{"compound": "CoAl3", "space_group": "P4/mmm", "method": "PBEsol", "remark": "without LO-TO splitting", "highest zone-center phonon [cm-1]": 318}
{"compound": "TaVCu₆Zn₄", "space_group": "I4/mmm, no. 139", "system": "+1.2% shear strain between [110] and [001]", "method": "PET-OMAD-S (machine-learned potential)", "remark": "without LO-TO splitting", "highest zone-center phonon [cm-1]": 259}
{"compound": "CdHg2Zn2S5", "space_group": "R3m", "method": "r²SCAN", "hole mass (harmonic mean over directions) [m_e]": 0.304}
{"compound": "AlBAs2", "space_group": "R3m", "method": "LDA", "volume [Å³/atom]": 17.7}
{"compound": "scheelite-type barium molybdate(VI)", "system": "+2.4% uniaxial strain along [100], other dimensions held", "method": "r²SCAN", "static dielectric constant": 9.8, "experimental value": "unstrained BaMoO4 (I41/a): static permittivity = 9.84 (microwave dielectric measurement)"}
{"compound": "In₂Al₂GaP₄As", "space_group": "Imm2, no. 44", "method": "BEEF-vdW", "volume [Å³/atom]": 23.6}
{"compound": "Zn3SSeTe", "space_group": "Cm", "system": "+3.38% shear strain between [001] and [010]", "method": "Stillinger-Weber (force field)", "energy relative to the unstrained cell [meV/atom]": 3.387, "shear stress [GPa]": 1.363}
{"compound": "BaSrMg₄", "space_group": "F-43m, no. 216", "method": "MACE-MPA-0 (machine-learned potential)", "lowest optical phonon at the zone centre (negative if imaginary) [cm⁻¹]": 79.74}